Computed values

| formula | space group | case | experiment | method | remark | result |
|---|---|---|---|---|---|---|
| rock salt ScN | Fm-3m | (001) in-plane biaxial strain of +1.6% | ScN (Fm-3m): highest zone-centre phonon 340.7 cm⁻¹ (film, spectroscopic ellipsometry) | PET-MAD-S 1.6 (machine-learned potential) | without LO-TO splitting | highest phonon wavenumber at q = 0 (without LO–TO splitting) 388 cm⁻¹ |
| Cu2InAlO4 | Imm2 | (100) in-plane biaxial strain of -0.5% | - | DFT-PBE | - | maximum distance from Al to its first-shell neighbors 2.008 angstrom; ε_⊥ (normal to the (100) plane) 0.420 % |
| dhcp Pd | - | - | - | WC | - | electronic DOS in a window of about ±0.2 eV centered on the Fermi energy 2.251 states/eV per atom; average v_F 2.324 10⁵ m/s |
| Ti4MoN5 | C2/m | (001) in-plane biaxial strain of -2% | - | DFT-PBEsol | - | electronic DOS in a window of about ±0.2 eV centered on the Fermi energy 0.363 states/eV per atom; total energy per atom referenced to zero strain 15.02 meV atom⁻¹; avg. in-plane stress (+ = tension) -13.15 GPa |